First-principles data

ZrCoGe (Pnma), (101) surface by r²SCAN => surface energy 1.71 J/m²
La2O2(SO4) (C2/c) by r²SCANh => static dielectric constant 14.0
RbAu3Se2 (P-3m1) by r²SCAN+rVV10 => volume 28.0 Å³ per atom [observed: volume = 28.17 Å³/atom (diffraction)]
Cu2MgSiSe2S2 (C2) by strained cells' levels (r²SCAN, without spin-orbit coupling) => electrons' deformation potential 6.0 eV
ScZn12 (I4/mmm) by r²SCAN => density 7.21 g/cm³, energy above competing phases -9 meV/atom, cohesive energy 1.82 eV/atom, states at Fermi level 0.19 per eV per atom
half-Heusler NbRuSb (F-43m), gap: G0W0, wavelength: 589, thickness: 50 by an independent-particle absorption spectrum (r²SCAN, shifted to G0W0's gap) => theoretical height of the onset of absorption above the band gap 1.19 eV, refractive index at 589 nm 5.56, birefringence at 589 nm 0.000
Hf2Ni3P3 (Pnma) by r²SCAN => bulk modulus 190 GPa
Heusler Co2MnGa by r²SCAN, at 300 K with vibrations => volume at 300 K with vibrations by r2SCAN 11.60 Å³ per atom
Y2Ti2O7 (P21/c) by r²SCAN => shear modulus 39 GPa, Young's modulus 104 GPa
Ca4MnO5 (I4/m), (001) surface by r²SCAN+U => surface energy 0.76 J/m²
CdZn2Te3 (Cc) by r²SCAN => net magnetic moment 0.00 μB per atom
PrCuIn (P-62m) by r²SCAN+rVV10 => ratio of the second-greatest to the greatest of the three principal plasma energies 0.62, share of sunlight that a flat surface absorbs 44 %, transmittance of daylight through a film 200 nm thick 0.00 %, plasmonic quality −ε1/ε2 at 555 nm 0.00, reflectance at 555 nm 54 %, contrast of the reflectance between polarisations at 555 nm 7 points
Cu6Au5Si (Immm) by r²SCAN => mean ε2 of the transitions between bands from 800 to 2500 nm 48.1, mean absorption of a small sphere in water from 700 to 1350 nm 2.4 μm² per μm³, mean absorption of a small sphere in water from 400 to 700 nm 24.9 μm² per μm³
Bi2TiO5 (Cmc21) by r²SCANh => volume 15.5 Å³ per atom
ThAl2 (Fd-3m) by r²SCAN => density 7.32 g/cm³, energy above competing phases 61 meV/atom, cohesive energy 4.82 eV/atom, states at Fermi level 0.88 per eV per atom [observed: ThAl2 (AlB2 type, P6/mmm): density = 6.85 g/cm³ (powder, X-ray density)]
BaGdCl5 (C2/c) by r²SCAN (remark: the magnetic order is undecided) => net magnetic moment 1.00 μB per atom